Simulation summary

| Compound | Symmetry | Case | Functional | Remark | Result | observed |
|---|---|---|---|---|---|---|
| Ta6C3N | R-3 | - | r²SCAN | - | heat of formation -0.75 eV/atom | - |
| cubic Al2NiMn | Fm-3m | treated as non-magnetic | r²SCAN | - | bulk elastic modulus 181 GPa | - |
| tetragonal Ga2Mg3Te4 | I41/amd | - | r²SCAN+rVV10 | - | calculated Kane energy parameter of the lowest vertical band-to-band transition 0.79 eV | - |
| monoclinic Rh3CrO6 | Pc | - | r²SCAN | the magnetic order is undecided | magnetic moment per atom 0.30 Bohr magnetons per atom | - |
| orthorhombic InTeO3Br | Pmn21 | - | r²SCAN | - | heat of formation -1.30 eV/atom | - |
| tetragonal NbFeO4 | P-421m | - | r²SCAN+U | - | bulk elastic modulus 213 GPa | - |
| monoclinic V13O16 | Cm | - | r²SCAN | - | ρ 5.29 g/cm³; cohesion energy 6.05 eV/atom | - |
| orthorhombic Ti3O3N2 | Cmcm | - | r²SCAN with independent particles and G0W0's gap, at 589 nm | - | Δn at 589 nm (for hν < direct Eg) 0.387; refractive index at 589 nm (for photon energies below the direct gap) 2.77 | - |
| MgCN2 | R-3m | - | r²SCAN with the gap of HSE06, with independent particles | - | largest principal refractive index in the long-wavelength limit 2.29; single-oscillator energy E0 8.4 eV | - |
| Ti7Ta3C8 | Pm | - | GGA-PBEsol | - | heat of formation -0.84 eV/atom | - |
| monoclinic RuAsSe | P21/c | - | r²SCAN+rVV10 | - | atomic volume 17.5 Å3/atom | - |
| cubic Tl3Hg2 | I-43d | - | r²SCAN | - | ρ 10.75 g/cm³; decomposition energy ΔEd (compound minus competing phases) 83 meV/atom; cohesion energy 1.37 eV/atom; DOS at EF 0.39 per eV per atom | - |
| tetragonal Sn4Au4Hf3 | I-42m | - | r²SCAN with the gap of HSE06, with independent particles | - | thin-film extinction coefficient (k) at λ = 193 nm 1.96; thin-film refractive index (n) at λ = 193 nm 1.24; thickness for OD 3 at 193 nm 57 nm | - |
| cubic Co2MnHf | Fm-3m | - | r²SCAN | - | atomic volume 13.7 Å3/atom | - |
| Ac2Ti2O7 | Imma | - | HSE | - | calculated band gap 4.17 eV | - |
| Ag2Hg2AsI3 | Pmc21 | no spin | r²SCAN | - | heat of formation -0.24 eV/atom | - |
| tetragonal Rh3Mg2Dy | I4/mmm | - | r²SCAN | - | line resistivity at 8 nm linewidth and 300 K (square cross-section, r2SCAN) 21.1 uOhm cm | - |
| CdAsP | Pna21 | - | r²SCAN+rVV10 | - | modulus of elasticity in shear 26 GPa; modulus of elasticity 67 GPa | - |
| rhombohedral LiNO3 | R-3c | - | HSE | - | calculated band gap 5.11 eV | - |
| rhombohedral CrAlO3 | R3c | - | r²SCAN+U | - | ρ 4.61 g/cm³; decomposition energy ΔEd (compound minus competing phases) 17 meV/atom | - |
| hexagonal Y3Si5 | P-62m | - | r²SCAN | - | mean interband contribution to Im ε between 800 and 2500 nm 31.0; average 700–1350 nm optical absorption per particle volume for a small spherical nanoparticle in water 4.8 μm² per μm³; average 400–700 nm optical absorption per particle volume for a small spherical nanoparticle in water 12.2 μm² per μm³ | - |
| PbHfO3 | Pbam | temperature: 300 | r²SCAN | - | c-axis κ_lat at 300 K from first-principles Boltzmann transport (r²SCAN) 1.16 W/m·K | - |
| rhombohedral FeCuO2 | - | - | r²SCAN+U | - | magnetic moment per atom 0.00 Bohr magnetons per atom | saturation moment per atom = 1.25 μB (delafossite, rhombohedral, powder, in a saturating field, 8 K, pulsed-field magnetization) |
| monoclinic Sm2GeO5 | P21/c | - | r²SCAN | - | modulus of elasticity in shear 56 GPa; modulus of elasticity 147 GPa | - |